First-principles data

Formula	Space group	System	experiment	Method	Remark	Result
Gd11LuAl20O48	F222	-	-	r2SCAN meta-GGA	-	bulk modulus 185 GPa
TlThF5	P21/c	-	-	r2SCAN meta-GGA	-	volume 16.5 Å³/atom
Ti₂Ta₃Mo₄	#139	(1 0 9) slab	-	DFT-LDA	-	work function 4.85 eV
SrSn₂	#164	-	-	r2SCAN+rVV10	-	net magnetic moment 0.00 μB/atom
La2W2O9	P-1	interstitial Na	-	r2SCAN, against HSE06's band edges	-	defect's donor level, below the conduction-band bottom 0.80 eV; defect's deepest level, from the nearer band edge 0.80 eV
Ba₃GaN₃	#176	-	-	r2SCAN meta-GGA	-	volume 22.9 Å³/atom
ZrSn₂O₆	#162	neutral zirconium vacancy	-	r2SCAN meta-GGA	-	change of the net moment by a vacancy 2 μB
Sb₅Se	#44	(1 1 2) slab	-	r2SCAN+rVV10	-	surface energy 0.38 J/m2
Ba₂SbH	#166	-	-	r2SCAN+rVV10	-	electrons' distance to the next band at their edge 1.39 eV; holes' least distance to the next band, among the states near their edge 0.25 eV; hole mass in the lightest direction 0.32 mₑ; hole mass in the heaviest direction 0.33 mₑ; distance from the holes' edge to the other spin's 0.00 eV; holes' distance to the next band at their edge 0.35 eV
Zr₅CSb₃	#193	(112̄0) slab	-	r2SCAN meta-GGA	-	surface energy 1.17 J/m2
orthorhombic Ni₃(AsO₄)₂	-	(1 3 0) slab	-	r2SCAN+U	-	surface energy 1.19 J/m2
Sc₅Bi₄Se	#87	-	-	r2SCAN+rVV10	-	volume 25.4 Å³/atom
CaLaMgTaO₆	#4	-	-	r2SCAN+rVV10	-	net magnetic moment 0.00 μB/atom
Sc₃Pt₂In₃	#189	(112̄1) slab	-	RPBE	-	adsorption energy of O by RPBE -1.75 eV
CaSnO3	R-3	(0001) surface	CaSnO3 (Pnma): ionisation energy = 8.305 eV (film, 12 nm, in situ UPS)	HSE06, as a correction to r2SCAN	-	electron affinity by HSE06 0.30 eV; ionisation energy by HSE06 at the most stable face 5.16 eV
Y2InSe	P63/mmc	-	-	r2SCAN+rVV10	-	net magnetic moment 0.00 μB/atom
PrZnSbO	P4/nmm	-	-	r2SCAN meta-GGA	-	density 6.75 g/cm³; energy above competing phases -56 meV/atom
SrMn₂F₆	#62	(2 0 1) slab	-	r2SCAN+U	-	surface energy 0.55 J/m2
V₄C	#141	chlorine interstitial	-	r2SCAN meta-GGA	-	binding energy of one added Cl atom -2.06 eV; volume that one added Cl atom takes up 10.8 Å³; change of the cell's net moment with one Cl atom added 0.00 μB
rutile SnO2	P42/mnm	-	band gap = 3.5 eV (rutile)	HSE06 hybrid DFT	-	calculated least direct gap 2.92 eV
CuCd2GaSe4	Pmn21	-	-	HSE06 hybrid DFT	-	calculated band gap 1.34 eV
Heusler Co₂MnSi	#225	-	-	r2SCAN meta-GGA	-	root-mean-square Fermi velocity 6.00 10⁵ m/s; plasma frequency along a 4.86 eV; plasma frequency along b 4.86 eV; plasma frequency along c 4.86 eV
CdBiSb	P1	-	-	HSE06 with spin-orbit coupling	-	calculated band gap 0.00 eV
Zn2Sn2Sb3P	C2	pH: 7	-	a Pourbaix diagram (r2SCAN+rVV10, with tabulated energies of ions and oxides)	-	driving force to decompose in water at pH 7 and 1.23 V 5.03 eV per atom; share of its atoms other than O and H that dissolve or leave as gas at pH 7 and 1.23 V 8 %; volume of the solids with oxygen that it turns into at pH 7 and 1.23 V, over its own 1.2
Sr3Ag3In8	Immm	-	-	r2SCAN meta-GGA	-	formation energy -0.42 eV/atom
Ti₃Cu₄Al₂	#193	(101̄0) slab	-	r2SCAN meta-GGA	-	surface energy 1.85 J/m2
glaserite-type Rb₁.₅Na₀.₅RuO₄	-	(011̄1) slab	-	r2SCAN meta-GGA	-	surface energy 0.30 J/m2
Mn2Ge	P63/mmc	(11-20) surface	-	r2SCAN meta-GGA	-	surface energy 1.09 J/m2
Zr3TiGe4O12	Pm	-	-	r2SCAN meta-GGA	-	volume 13.8 Å³/atom
Dy₃GaO₆	#36	-	-	r2SCAN+rVV10	4f moments left out	net magnetic moment 0.00 μB/atom
Hf₂TiO₆	#60	-	-	the study of doping limits (r2SCAN, against HSE06's band edges)	-	p-type doping limit above the valence-band top 1.65 eV; n-type doping limit below the conduction-band bottom 0.29 eV
Y₆Ir₂O	#14	-	-	r2SCAN meta-GGA	-	formation energy -1.22 eV/atom